Simulation summary

lithium bismuth antimonide (Li9BiSb2) (Immm, no. 71) | DFT-PBE | mean atomic volume 18.4 Å3/atom
cobalt tungsten molybdenum silicide (CoWMo2Si8) (Immm, no. 71) | MACE-MPA-0 (machine-learned potential) | mean atomic volume 13.2 Å3/atom
2H-aluminum monophosphide | DFT-PBE | mean atomic volume 20.9 Å3/atom
platinum disulphide (PtS2) (P-3m1, no. 164) | PET-OMat-S+D3(BJ) (machine-learned potential) | mean atomic volume 17.3 Å3/atom [observed: volume 18.26 Å³/atom (diffraction)]
2H delafossite copper aluminum dioxide | rigid-ion Morse (force field) | mean atomic volume 9.8 Å3/atom [observed: volume 9.99 Å³/atom (diffraction)]
Li2Bi2Se3S (Imm2) | PET-OMAD-S (machine-learned potential) | mean atomic volume 23.0 Å3/atom
H2P2ZrO6 (P-3m1, no. 164) | PBE+D3(BJ) | mean atomic volume 12.7 Å3/atom [observed: volume 12.89 Å³/atom (diffraction)]
cadmium magnesium zinc oxide (Cd3MgZn2O6) (P31m, no. 157) | DFT-PBEsol | mean atomic volume 13.8 Å3/atom
Ni-Rh-Cu-Al compound NiRhCuAl (Pmm2, no. 25) | DFT-PBEsol | mean atomic volume 12.2 Å3/atom
K2AgSbCl6 (Fm-3m) | DFT-PBEsol | mean atomic volume 28.8 Å3/atom
Ni2GeSi (P21/m) | MACE-MPA-0 (machine-learned potential) | mean atomic volume 12.9 Å3/atom
xenotime yttrium(III) phosphate (I4_1/amd, no. 141) | DFT-PBE | mean atomic volume 12.3 Å3/atom [observed: volume 11.87 Å³/atom (diffraction)]
In4PAs2Sb (Pm, no. 6) | DFT-PBE | mean atomic volume 31.0 Å3/atom
tantalum tungsten molybdenum phosphide (TaWMoP3) (Amm2, no. 38) | DFT-PBEsol | mean atomic volume 14.6 Å3/atom
Pb3S2Se (I4/mmm, no. 139) | MACE-MPA-0 (machine-learned potential) | mean atomic volume 28.3 Å3/atom
Pt-Ga compound Pt2Ga3 (P-3m1, no. 164) | MACE-MPA-0 (machine-learned potential) | mean atomic volume 16.7 Å3/atom [observed: volume 15.95 Å³/atom (diffraction)]